We ran DFT (PBE) on δ-molybdenum mononitride (space group P63mc) ((0001)-plane biaxial strain: +1%) and found that its lattice parameter a is 5.801 angstrom, its lattice constant c is 5.626 angstrom, its calculated density is 8.910 g/cc, its average nearest-neighbour interatomic distance is 2.151 angstrom, its d_min(Mo–first shell) is 2.137 angstrom and its longest Mo bond length in the first coordination shell is 2.233 angstrom. Experiment gives unstrained MoN (hexagonal) a density of 9.18 g/cm³ (theoretical density). Experiment gives unstrained MoN (hexagonal, P63mc) a = 5.725, c = 5.608 Å (superstructure cell with doubled axes).
We ran DFT (PBEsol) on K2OsCl4Br2 (space group Imm2) (at 1.5 GPa) and found that its lattice parameter a is 6.879 angstrom, its unit-cell parameter b is 9.539 angstrom, its lattice constant c is 6.834 angstrom, its calculated density is 4.222 g/cc, its average nearest-neighbour interatomic distance is 2.589 angstrom and its d_min(Os–first shell) is 2.316 angstrom.
When Sn5S2Se2Te (space group Imm2) (+0.75% biaxial strain in the (010) plane) is calculated with DFT (PBEsol), the lattice parameter a is 4.221 angstrom, the unit-cell parameter b is 5.956 angstrom, the lattice constant c is 21.15 angstrom, the calculated density is 5.891 g/cc, the average nearest-neighbour interatomic distance is 2.891 angstrom and the d_min(Sn–first shell) is 2.828 angstrom.
When Sc4Fe2InAl (space group Pmmm) is calculated with DFT (PBE), the lattice parameter a is 3.217 angstrom, the unit-cell parameter b is 6.434 angstrom, the lattice constant c is 7.002 angstrom, the calculated density is 4.965 g/cc, the average nearest-neighbour interatomic distance is 2.787 angstrom and the d_min(Fe–first shell) is 2.696 angstrom.
We ran DFT (PBEsol) on WMoN2 (space group P-3m1) (+0.5% biaxial strain in the (0001) plane) and found that its lattice parameter a is 2.846 angstrom, its lattice constant c is 5.678 angstrom, its calculated density is 12.84 g/cc, its average nearest-neighbour interatomic distance is 2.169 angstrom, its d_min(N–first shell) is 2.167 angstrom and its longest N bond length in the first coordination shell is 2.176 angstrom.
When TiZn2 (space group P63/mmc) (uniaxial strain ∥ [11-20]: -0.5%) is calculated with DFT (PBE), the lattice parameter a is 5.074 angstrom, the lattice constant c is 8.175 angstrom, the calculated density is 6.530 g/cc, the average nearest-neighbour interatomic distance is 2.628 angstrom, the d_min(Zn–first shell) is 2.448 angstrom and the longest Zn bond length in the first coordination shell is 2.953 angstrom. Experiment gives unstrained TiZn2 (hexagonal, P63/mmc) a = 5.074, c = 8.227 Å.
When MgMnF4 (space group Cmmm) (uniaxial strain ∥ [010]: +3%) is calculated with DFT (PBE), the lattice parameter a is 6.851 angstrom, the unit-cell parameter b is 7.072 angstrom, the lattice constant c is 3.177 angstrom, the calculated density is 3.350 g/cc, the average nearest-neighbour interatomic distance is 2.049 angstrom and the d_min(Mg–first shell) is 2.015 angstrom.
We ran DFT (PBE) on La3Sn4 (space group Cmcm) and found that its lattice parameter a is 4.579 angstrom, its unit-cell parameter b is 11.99 angstrom, its lattice constant c is 16.03 angstrom, its calculated density is 6.725 g/cc, its average nearest-neighbour interatomic distance is 3.149 angstrom and its d_min(La–first shell) is 3.243 angstrom. As measured, La3Sn4 (Cmcm) has a = 4.514, b = 11.904, c = 15.838 Å (single crystal, single-crystal X-ray diffraction, on the paper's own axes).